{"formula": "Ga5AlN6", "sg": "Cm", "xc": "SevenNet-l3i5 (machine-learned potential)", "formation energy [eV atom⁻¹]": -0.66}
{"formula": "ZnIn2O4", "sg": "Pnma, no. 62", "case": "P = 6 GPa", "xc": "PBEsol", "lattice parameter a [angstrom]": 10.41, "b lattice parameter [angstrom]": 3.232, "unit-cell parameter c [angstrom]": 10.18, "calculated density [g/cm^3]": 6.962, "average nearest-neighbor distance [angstrom]": 1.986, "distance from oxygen to the closest atom in its first coordination shell [angstrom]": 1.861}
{"formula": "ordered LiTa0.5Nb0.5O3", "sg": "R3, no. 146", "case": "uniaxially strained by -2% along [0001]", "xc": "optB88-vdW", "volume [Å³ per atom]": 10.7}
{"formula": "BiSb", "sg": "P63mc, no. 186", "xc": "rSCAN", "computed energy band gap [eV]": 0.00}
{"formula": "InBSb2", "sg": "P3m1", "xc": "PET-OMat-S (machine-learned potential)", "lowest zone-centre optic mode frequency (negative when imaginary) [cm^-1]": 23.82}
{"formula": "AlB2As3", "sg": "P3m1, no. 156", "xc": "PBE+D3(BJ)", "computed energy band gap [eV]": 0.00}
{"formula": "corundum-type Tl2O3", "xc": "SevenNet-0 (machine-learned potential)", "volume [Å³ per atom]": 15.1, "experiment": "Tl2O3 (Ia-3): volume 14.62 Å³/atom (diffraction)"}
{"formula": "ordered Ge0.8125Sn0.1875", "sg": "Cm, no. 8", "xc": "PBEsol", "calculated density [g/cm^3]": 5.411, "average nearest-neighbor distance [angstrom]": 2.491, "lattice parameter a [angstrom]": 13.56, "b lattice parameter [angstrom]": 8.229, "unit-cell parameter c [angstrom]": 9.854, "conventional-cell β [°]": 133.5}
{"formula": "cubic perovskite CsMgF3", "case": "uniaxially strained by -3% along [111]", "xc": "PBE+D3(BJ)", "hole effective mass (harmonic mean over directions) [mₑ]": 1.235, "strain energy [meV/atom]": 5.812, "uniaxial tensile stress (negative in compression) [GPa]": -3.868}
{"formula": "SnGeSi", "sg": "Pmm2, no. 25", "case": "uniaxially strained by -1.5% along [001]", "xc": "r2SCAN", "volume [Å³ per atom]": 25.4}
{"formula": "Ge3C", "sg": "P-3m1", "xc": "PET-MAD-S 1.6 (machine-learned potential)", "formation energy [eV atom⁻¹]": 0.55}
{"formula": "Cs2TlBiBr6", "sg": "Fm-3m, no. 225", "case": "-0.75% biaxial strain parallel to (001)", "xc": "PET-OMat-S (machine-learned potential)", "strain energy [meV/atom]": 0.552, "⟨σ_∥⟩ (tension positive) [GPa]": -0.271}